Rb2In2(Te4O10)(TeO3)2 (P-1) / MS2 / unit-cell parameter a: 5.783 Å / b: 7.645 Å / c-axis length: 11.134 Å / α: 78.78 deg / lattice parameter β: 89.57 deg / unit-cell parameter γ: 72.10 deg
CrB-type nickel monoboride / DFT-r2SCAN / unit-cell parameter a: 2.917 Å / b: 7.308 Å / c-axis length: 2.964 Å; vs experimental value: a = 2.925, b = 7.396, c = 2.966 Å (diffraction, on the paper's own axes)
Zr2Ag (I4/mmm) / LAK / unit-cell parameter a: 3.317 Å / c-axis length: 12.372 Å; vs experimental value: a = 3.246, c = 12.004 Å (MoSi2 type)
zirconium triselenide (P21/m) / vdW-DF2 / unit-cell parameter a: 5.681 Å / b: 3.886 Å / c-axis length: 9.892 Å / lattice parameter β: 96.97 deg; vs experimental value: a = 5.415, b = 3.753, c = 9.473 Å (295 K, powder X-ray diffraction, on the paper's own axes)
NaTl-type LiIn / rVV10 / unit-cell parameter a: 6.944 Å; vs experimental value: a = 6.8 Å (B32)
matlockite-type barium fluoride chloride (P4/nmm) / r2SCAN+rVV10 / unit-cell parameter a: 4.375 Å / c-axis length: 7.189 Å; vs experimental value: a = 4.416, c = 7.248 Å (diffraction)
D022 niobium trialuminide / revTPSS / unit-cell parameter a: 3.829 Å / c-axis length: 8.574 Å; vs experimental value: a = 3.841, c = 8.641 Å
skutterudite CeOs4P12 / AM05 / unit-cell parameter a: 8.026 Å; vs experimental value: a = 8.063 Å (filled skutterudite, LaFe4P12 type)
chromite (FeCr2O4) / vdW-DF-cx / unit-cell parameter a: 8.289 Å; vs experimental value: a = 8.392 Å (powder XRD)
K4Ge(P2S6)2 (C2/c) / r2SCAN-L / unit-cell parameter a: 12.215 Å / b: 7.873 Å / c-axis length: 23.343 Å / lattice parameter β: 100.21 deg
Cd3As2 (I41/acd) / revPBE+D3 / unit-cell parameter a: 12.634 Å / c-axis length: 25.004 Å; vs experimental value: a = 12.67, c = 25.48 Å (α, body-centered tetragonal, single crystal, X-ray Weissenberg photographs)
tetragonal stannous oxide / B3LYP (remark: it relaxed far from the starting structure) / unit-cell parameter a: 3.844 Å / c-axis length: 6.735 Å; vs experimental value: a = 3.793 Å (litharge type (B10))